* tetragonal La2MnAlO6 in #123: PET-OMat-S (machine-learned potential) bulk elastic modulus 164 GPa
* tetragonal Ga2AlP3 in #119, in the unit cell of Ga2AlAs3: PET-MAD-S 1.6 (machine-learned potential) bulk elastic modulus 49 GPa
* cubic NiCu2 in #225: GGA-PBE bulk elastic modulus 116 GPa
* CsGeBrCl2 in P4/mmm: GGA-PBEsol bulk elastic modulus 29 GPa
* trigonal ordered Ga0.5Al1.5BN3 in #156: PET-MAD-S 1.6 (machine-learned potential) bulk elastic modulus 234 GPa
* orthorhombic NbWO5 in #26: PET-OMAD-S (machine-learned potential) bulk elastic modulus 26 GPa
* Pb2FeNbO6 in Pmm2: PET-OMat-S (machine-learned potential) bulk elastic modulus 55 GPa
* tetragonal ordered Ge0.75Si0.25 in #115: PET-OMAD-S (machine-learned potential) bulk elastic modulus 70 GPa
* SrSnTi2O6 in P4/mmm: GGA-PBEsol bulk elastic modulus 188 GPa
* zinc-blende GaSb in #216: PBEsol+D3(BJ) bulk elastic modulus 58 GPa [experimental value: bulk modulus = 56 GPa (zincblende)]
* rhombohedral ZnB12C2 in #166: PET-OMAD-S (machine-learned potential) bulk elastic modulus 198 GPa
* trigonal ZrMoCN in #156: PET-MAD-S 1.6 (machine-learned potential) bulk elastic modulus 244 GPa
* orthorhombic B4N3P in #25: PET-MAD-S 1.6 (machine-learned potential) bulk elastic modulus 280 GPa
* trigonal NbS2 in #164, in the unit cell of PtS2: PBE+D3(BJ) bulk elastic modulus 95 GPa [experimental value: NbS2 (3-layer polytype, R3m): bulk modulus = 57 GPa (powder X-ray diffraction in a diamond anvil cell to 14 GPa)]
* orthorhombic TaAl in #65: PET-OMAD-S (machine-learned potential) (remark: doubtful: it relaxed to a cell whose proportions differ from the given one's by over 8%) bulk elastic modulus 159 GPa
* B3 ZnO: PBEsol+D3(BJ) bulk elastic modulus 152 GPa [experimental value: ZnO (hexagonal, P63mc): bulk modulus = 143.5 GPa (single crystal, 293 K, Reuss value from single-crystal elastic constants)]
* rhombohedral ordered In0.5Ga0.5Se0.5Te0.5 in #160: PET-OMat-S+D3(BJ) (machine-learned potential) bulk elastic modulus 30 GPa
* Li3Pb in Fm-3m: r2SCAN+D3(BJ) bulk elastic modulus 29 GPa
* triclinic CdVBiO6 in #2: PET-MAD-S 1.6 (machine-learned potential) bulk elastic modulus 87 GPa
* ZnAuCu in Imma: PET-MAD-S 1.6 (machine-learned potential) bulk elastic modulus 113 GPa
* tetragonal Ga2AlAs3 in #119: WC bulk elastic modulus 70 GPa
* cubic ordered Ta0.5Nb0.5 in #221, 4 GPa: GGA-PBE bulk elastic modulus 200 GPa
* rock-salt InN in Fm-3m: rev-vdW-DF2 bulk elastic modulus 161 GPa [experimental value: bulk modulus = 170 GPa]
* cubic LaAlO3: LDA bulk elastic modulus 218 GPa [experimental value: LaAlO3 (R-3c): bulk modulus = 195.8 GPa (average of Carpenter et al.'s measured elastic constants)]